DFT results

formula  space group  functional  result  expt.
ScGaSb2  R-3m  PET-MAD-S 1.6 (machine-learned potential)  second-order elastic constant C44 34.76 GPa; νH 0.324; longitudinal wave velocity of the polycrystalline aggregate 4.031 km s⁻¹; transverse elastic wave velocity in the polycrystal 2.055 km s⁻¹; θD^el 234.8 K  -
C11b TaNi2  -  DFT (PBEsol)  average volume per atom 12.8 Å³/atom  volume 13.11 Å³/atom (diffraction)